{"compound": "manganese boride MnB4", "space_group": "Pnnm, orthorhombic", "system": "ferromagnetic", "method": "DFT-PBE", "average DOS within approximately ±0.4 eV of the Fermi level [states/eV per atom]": 0.203, "spin polarisation in the vicinity of the Fermi level [%]": -1.20, "maximum local spin moment [μB]": 0.587}
{"compound": "In5P4As", "space_group": "R3m", "method": "vdW-DF-cx", "mean atomic volume [Å3/atom]": 26.8}
{"compound": "MgI2", "space_group": "R-3m", "system": "-1.5% biaxial strain in the (0001) plane", "method": "PBE+D3(BJ)", "mean atomic volume [Å3/atom]": 32.9, "experimental value": "unstrained MgI2 (P-3m1): volume 34.18 Å³/atom (150 K, diffraction)"}
{"compound": "WMo", "space_group": "Cmme", "system": "-0.75% biaxial strain in the (001) plane", "method": "SevenNet-0 (machine-learned potential)", "strain energy E_s [meV atom⁻¹]": 1.150, "average in-plane stress (tensile positive) [GPa]": -1.621}
{"compound": "potassium copper oxide KCuO", "space_group": "I4/mmm, tetragonal", "system": "keeping the RbCuO lattice", "method": "DFT-PBEsol", "m_e* [m₀]": 0.59}
{"compound": "monoclinic In2Ge2O7", "system": "under biaxial strain of +3.6% in the (010) plane", "method": "PBE+D3", "remark": "doubtful", "directional harmonic mean hole mass ⟨1/m_h*⟩⁻¹ [m₀]": 0.940}
{"compound": "epsilon-AuSn2", "system": "under biaxial strain of -0.75% in the (001) plane", "method": "DFT (LDA)", "average DOS within approximately ±0.4 eV of the Fermi level [states/eV per atom]": 0.400}
{"compound": "MoSi2-type Au2Al", "space_group": "I4/mmm, tetragonal", "method": "SevenNet-0 (machine-learned potential)", "mean atomic volume [Å3/atom]": 16.9}